At the r2SCAN level, MnCoGa$_{2}$ (space group R$\bar{3}$m) shows a magnetic moment of 0.00 μB/atom. Experimentally, MnCoGa2 (Fm-3m) has a saturation moment per atom of 0.335 μB (5 K, magnetometry).